Computed values

NiAl2 (space group I4/mmm), (100) surface, 4.0 Å film by LDA => workfunction 4.6 eV
rock-salt ZrN (space group Fm-3m), (001) surface, 11.4 Å film by PBEsol => DOS within ~0.2 eV of E_F 0.345 states/eV per atom
ordered Cd0.25Zn0.75O (space group No. 4), As on the O site (site 1 of 4), sublattice concentration 1/16 by MS-PBEl => calculated maximum bandgap in the neighbourhood of the Fermi energy 0.275 eV, calculated energy gap between occupied and unoccupied states 0.041 eV [observed: Cd0.25Zn0.75O (alloy, P63mc): band gap = 2.46 eV (film, near-band-edge luminescence)]
modified-fluorite ruthenium oxide, C on the O site, sublattice concentration 1/16 by r²SCAN+rVV10 => DOS within ~0.4 eV of E_F 0.521 states/eV per atom
V5Cr (space group No. 194) by SevenNet-0 (machine-learned potential) => formation enthalpy 0.0 eV atom⁻¹
ZrFeCo4 (space group No. 216), neutral missing Fe atom, relative to the pure elements, supercell of 24 atoms by r2SCAN => E_f 2.0 eV
YNi2Ga (space group No. 166), (10-10) surface plane, film thickness 11.8 Å by AM05 => workfunction 3.2 eV
Rb2NaRuF6 (space group No. 225) by r²SCAN+D3(BJ) => DOS within ~0.2 eV of E_F 0.799 states/eV per atom, spin polarisation near the Fermi level -100 %, highest spin moment of any atom 0.702 μ_B
PtFeO2 (space group No. 166) by WC => net magnetization 0.9 μB/atom
Ir2Rh (space group No. 164) by PBEsol => V/N 14 Å³ per atom
RuNi2Cu2Al5 (space group No. 123) by PET-OMat-S (machine-learned potential) => V/N 13 Å³ per atom
alpha-quartz GeO2 (space group P3121), V substituting for Ge, 1 in 9 by DD-r²SCANH => calculated maximum bandgap in the neighbourhood of the Fermi energy 5.435 eV, calculated energy gap between occupied and unoccupied states 5.435 eV, M_tot per cell 1 μ_B, highest spin moment of any atom 0.820 μ_B [observed: undoped GeO2 (hexagonal, quartz type, P3121): band gap = 6.6 eV]
RbLiHgF6 (space group P312) by PBEsol => V/N 17 Å³ per atom
MgZn2S2Se (space group No. 44), (100) surface plane, film thickness 11.7 Å by HSE06 => VBM depth below vacuum 6.6 eV
Hf3Ti3GeSi2 (space group No. 157), Zr on the Hf site, sublattice concentration 1/9 by HSE06 => ΔE_sub -0.2 eV
Ba6RuOsN6O (space group No. 146) by EV93 (remark: doubtful: the run may have ended in a false, metastable or unconverged electronic or spin state) => net magnetization 0.1 μB/atom
Sr3Au2Sn2 (space group C2/m), (001) surface, 7.6 Å film by optPBE-vdW (remark: doubtful: it includes the strain energy of another functional's geometry) => surface formation energy 0.7 J m-2
Sc3ZnAl3Ge2 (space group No. 189), (10-10) surface plane, film thickness 5.9 Å by PBEsol => surface formation energy 1.3 J m-2
CaZn2GaAl (space group I-4m2), Mg substituting for Zn, 1 in 10 by HISS => DOS within ~0.4 eV of E_F 0.287 states/eV per atom
RuAl2 (space group Fddd), Br substituting for Ru, 1 in 8 by PBEsol => ΔE_sub 5.8 eV
CrAlSe3 (space group No. 36) by MVS => highest spin moment of any atom 3.252 μ_B
Ca3CoMnO6 (space group No. 167), neutral missing Co atom, 44-atom host supercell by PBEsol+U => M_tot per cell 23 μ_B, highest spin moment of any atom 2.946 μ_B
HfZrSn (space group P4/nmm) by r2SCAN => DOS within ~0.2 eV of E_F 0.699 states/eV per atom
CrB-type manganese monoboride, (001) surface plane, film thickness 13.2 Å by r2SCAN => workfunction 4.5 eV
ordered In0.8Ga0.2P0.8As0.2 (space group No. 44) by HISS => CBM effective mass 0.10 mₑ
Ti3C2Si (space group No. 194), Li on the Ti site (6-fold site), 16.7% Li substitution by r²SCAN-L => DOS within ~0.4 eV of E_F 0.338 states/eV per atom
Ba2Ti2O5 (space group No. 123), neutral antisite Ba on the Ti sublattice, relative to the pure elements, supercell of 36 atoms by r2SCAN => E_f 2.2 eV
ScZrRuCo (space group No. 216) by LDA (remark: doubtful: it includes the strain energy of another functional's geometry) => formation enthalpy -0.5 eV atom⁻¹
ordered Mg0.5Zn0.5La (space group No. 123) by MACE-MPA-0 (machine-learned potential) => Hill-averaged shear modulus G_H 20.81 GPa, aggregate Young's modulus Y (VRH) 53.03 GPa, elastic modulus C11 54.54 GPa, elastic modulus C12 31.71 GPa, elastic modulus C13 32.15 GPa, elastic modulus C33 51.81 GPa
NaBaAgSnSe4 (space group No. 82), (100) surface plane, film thickness 14.8 Å by r²SCAN+SOC => surface formation energy 0.3 J m-2
BaMnCoP2 (space group No. 119) by PET-OMat-S (machine-learned potential) => formation enthalpy -0.9 eV atom⁻¹
ordered Hf0.25Zr0.75C (space group No. 166), N on the C site (next to 6 Zr), sublattice concentration 1/16 by MACE-MPA-0 (machine-learned potential) => ΔE_sub -2.1 eV